DFT results

crystal; space group; case; method; remark; result; expt.
LaNbO4; P21/c; -; DFT-PBEsol; without LO-TO splitting; ω_max(Γ) 798 cm⁻¹; LaNbO4 (C2/c): highest zone-centre phonon 803 cm⁻¹ (at room temperature, by Raman spectroscopy, on a polycrystal)
ScMn2Si2; I4/mmm, no. 139; -; MACE-MPA-0 (machine-learned potential); -; lowest optical phonon frequency at Γ (imaginary shown as negative) 155.0 cm⁻¹; -
LiScNiSi; F-43m, no. 216; -; BLYP; -; bulk elastic modulus 104 GPa; -
LiCaAs; P63/mmc; -; GW (G0W0@HSE06); -; calculated lowest direct bandgap 2.712 eV; -
SrCa2Zn2P4; C2/m, no. 12; -; MACE-MPA-0 (machine-learned potential); -; formation energy per atom -0.85 eV/atom; -
Ca3CuSn2; P4/mmm; -; DFT-PBEsol; -; "C33 79.33 GPa; C44 31.97 GPa; directionally averaged bare plasma frequency 5.317 eV; unscreened plasma energy in the basal plane 6.079 eV; intraband plasma energy for polarisation parallel to the c axis 3.303 eV; directionally averaged resistivity–mean free path product 14.48 10⁻¹⁶ Ω m²"; -
KLiTlSb; R3m, no. 160; in the unit cell of RbLiTlSb; HSE12; -; calculated energy gap 0.79 eV; -
MoP; P-6m2; +3.6% shear strain between [11-20] and [0001]; DFT-PBEsol; -; lowest optical phonon frequency at Γ (imaginary shown as negative) 378.5 cm⁻¹; -
CaZn3SSe3; P3m1, no. 156; -; DFT-r2SCAN; -; direction-averaged hole mass m_h (harmonic mean) 0.619 m0; -
YRhAuCd; Pmmm; -; DFT-HSE06; -; "DOS within ~0.2 eV of E_F 0.480 states/eV per atom; average Fermi velocity 6.218 10⁵ m/s"; -
MgCuO2; Cmme, no. 67; -3% strain applied along the [010] axis; SevenNet-0 (machine-learned potential); -; "total energy per atom referenced to zero strain 5.716 meV/atom; σ (uniaxial, tension positive) -6.607 GPa"; -
FeC2N2S2; P-1; -; DFT (LDA); doubtful: it includes the strain energy of another functional's geometry; formation energy per atom 0.16 eV/atom; -